First-principles data

Crystal; Space group; Method; Formation energy from the elements [eV/atom]; lab value
orthorhombic La3YGe2C; Immm; r²SCAN; -0.71; -
monoclinic Ba2N2Te; C2/c; r2SCAN+rVV10; -1.22; -
lepidocrocite (FeO2H); Cmcm; r2SCAN+U; -1.43; formation enthalpy -549.6 kJ/mol, or -1.424 eV/atom (powder, 298.15 K, acid-solution calorimetry)
orthorhombic SrLaSn2; Pmc21; r²SCAN; -0.81; -
cubic Ba4YCu3O9; Pm-3n; r²SCAN; -2.27; -
triclinic Tl2CrUCl8; P-1; r2SCAN+U+rVV10; -1.59; -
tetragonal La2Pt3GaSn4; P-4m2; r²SCAN; -0.88; -
tetragonal Cu2Au5Ga; I4/mmm; r²SCAN; -0.04; -
orthorhombic Ba4Lu6O13; Iba2; r²SCAN; -3.45; -
orthorhombic MoNi6Zn; Pmm2; r²SCAN; -0.05; -
cubic K2LiZnF6; Fm-3m; r²SCAN; -2.69; -
La2Pd6As; R-3m; r²SCAN; -0.85; -
tetragonal MnOCl3; P42/mnm; r2SCAN+U+rVV10; -0.79; -
AgCdInCl6; P-31c; r2SCAN+rVV10; -1.27; -
rhombohedral CeCm4N5; R-3m; r²SCAN; -1.60; -
orthorhombic TiNb6V; Cmmm; r²SCAN; 0.03; -
C6H22N4OS3Sn; P-1; r2SCAN+rVV10; -0.30; -
orthorhombic Ag2AuTe3; Immm; r²SCAN; -0.02; -
orthorhombic GeS2F12; Pnnm; r2SCAN+rVV10; -2.10; -
FeCu2Zn; P4mm; r²SCAN; 0.01; -
trigonal Cs3NdNb2O8; P-3m1; r²SCAN; -2.80; -
Ca2Pt2Zn3Ga; Cm; r²SCAN; -0.70; -
rhombohedral Ag3Mn3VSe8; R-3m; r²SCAN; -0.58; -
tetragonal CaHfNi4Si4; P4/mmm; r²SCAN; -0.70; -
tetragonal Sr4YTe5; I4/m; r2SCAN+rVV10; -1.91; -
rhombohedral Zr2MoAl3; R-3m; r²SCAN; -0.48; -
tetragonal SrAl3Si; I4mm; r²SCAN; -0.26; -
trigonal Cs3AgMg2Br9; P-3m1; r2SCAN+rVV10; -1.58; -
tetragonal Rb2CrCl5; P4/mmm; r2SCAN+U+rVV10; -1.86; -
K2GeO3; Cmc21; r²SCAN; -1.92; -
tetragonal Ba2Cu2CmNbO8; P4/mmm; r²SCAN; -2.56; -
ZrNi2Ge2; I4/mmm; r²SCAN; -0.58; -